Simulation summary

Within PBE0@PBE, Sn3HfF10 in Pmmm (pressure: 9 GPa) is found to have a computed minimum direct energy gap of 4.049 eV.

Bi4Te3SSe2 in Pm was studied in HSE06@PBE, where its computed minimum direct energy gap equals 1.023 eV.

Within PET-MAD-S 1.6 (machine-learned potential), Zr3Nb2C5 in I4/mmm is found to have a lowest q = 0 optical phonon frequency ν_opt (minus sign if imaginary) of 114.6 1/cm.

Within PET-OMat-S (machine-learned potential), CaPd2P2 in I4/mmm is found to have a mean atomic volume of 17.0 Å³ per atom.

alpha-GeSe was studied in PBE0@PBE, where its computed minimum direct energy gap equals 2.048 eV. Experiment gives it a smallest direct gap of 1.15 eV (single crystal, room-temperature absorption).

SnGe4STe4 in R3m (biaxially strained by -0.75% in the (11-20) plane) was studied in rev-vdW-DF2, where its strain energy equals 0.884 meV per atom and its mean in-plane stress (negative in compression) equals -0.636 GPa.

Within WC, Ag5AuSn2 in Pm is found to have a density of states within about 0.2 eV of the Fermi energy of 0.264 states/eV per atom.

Within PET-MAD-S 1.6 (machine-learned potential), TiSeTe in P3m1 (remark: doubtful: it includes the strain energy of another functional's geometry) is found to have a formation enthalpy of -1.05 eV per atom.